Simulation summary

| Compound | Space group | System | measured | Functional | Result |
|---|---|---|---|---|---|
| monoclinic C2H6Zn | P21/c, monoclinic | - | volume = 10.61 Å³/atom (150 K, diffraction) | PET-MAD-S 1.6+D3(BJ) (machine-learned potential) | volume 9.4 Å³ per atom |
| wurtzite CdS | P63mc | +3% shear strain between [0001] and [11-20] | - | LDA | energy relative to the unstrained cell 1.025 meV/atom; shear stress 0.452 GPa |
| pyrochlore indium disilicate | - | under 10 GPa pressure | In2Si2O7 (C2/m) at ambient pressure: volume = 11.89 Å³/atom (300 K, diffraction) | HSE06 | volume 9.2 Å³ per atom |
| HfZr4C4N | I4/mmm | - | - | SevenNet-l3i5 (machine-learned potential) | volume 12.9 Å³ per atom |
| EuNiGa6 | P4/mmm | - | - | GGA-PBEsol | calculated band gap 0.00 eV |
| cubic Ir7Cr | Fm-3m, cubic | - | - | HSE06 | density of states within about 0.2 eV of the Fermi level 0.669 states/eV per atom; spin polarisation near the Fermi level 5.83 %; shear modulus (Hill average) 248.7 GPa; Young's modulus (Hill average) 604.5 GPa; elastic constant C11 606.3 GPa; elastic constant C12 227.3 GPa |
| BaAgNaSe2 | Cmme | on the lattice of BaAgCuSe2 | - | r2SCAN+D3(BJ) | hole mass (harmonic mean over directions) 0.559 m_e |
| orthorhombic Al6AgCoRu2 | Amm2, orthorhombic | under 10 GPa pressure | - | r²SCAN | density of states within about 0.2 eV of the Fermi level 0.342 states/eV per atom |